How well do first-principles methods describe Ti2FeN (P63/mmc)?

### Lattice constant a
| source | value | notes |
|---|---|---|
| experiment | 3.007 Å | 211 MAX phase, hexagonal, powder XRD |
| PBEsol | 2.898 Å | calculated |